First-principles data

Crystal  Symmetry  Case  Functional  Remark  Theoretical smallest direct gap [eV]  observed
R-Nb2O5  C2/m  -  LDA  -  2.949  Nb2O5 (orthorhombic, Pbam): band gap = 3.5 eV
ordered Na0.5Li0.5AgSe  No. 99  -  PBEsol  doubtful: the gap is so narrow that the bands may be crossed or inverted  0.080  -
TiSn2S6  -  nanosheet  WC  -  0.913  -
MgZn5O6  No. 156  +0.8% (10-10) biaxial strain  PBE  -  0.922  -
cristobalite-type GeO2  No. 92  -  PBE0@PBE  -  6.077  GeO2 (rutile, P42/mnm): band gap = 4.68 eV
Si3GeSn2  I-4m2  at 2 GPa  HSE06@PBE  -  0.815  -
cinnabar CdTe  P3121  -  r²SCAN+rVV10  -  0.758  CdTe (cubic, F-43m): band gap = 1.44 eV (direct)
RbZn4As3  P4/mmm  -1.5% biaxial strain in the (001) plane  revPBE+D3(BJ)  doubtful: the gap is so narrow that the bands may be crossed or inverted  0.113  unstrained RbZn4As3 (P4/mmm): band gap = 0.58 eV (polycrystal, Arrhenius fit of intrinsic resistivity above 595 K)
CaTiO3  R3m  -  GW (G0W0 from PBE)  -  4.651  CaTiO3 (orthorhombic perovskite, Pnma): smallest direct gap = 3.5 eV (Gamma-Gamma, approximate)
greenockite (CdS)  -  +3% (0001) biaxial strain  HSE06@PBE  -  1.859  unstrained CdS (P63mc): band gap = 2.42 eV
MgBeO2  No. 156  +1.5% uniaxial deformation along [1-100]  GW (G0W0 from PBE)  -  6.948  -
Cs2RbAsBr6  Fm-3m  +0.5% biaxial strain in the (001) plane  PBEsol  -  2.852  -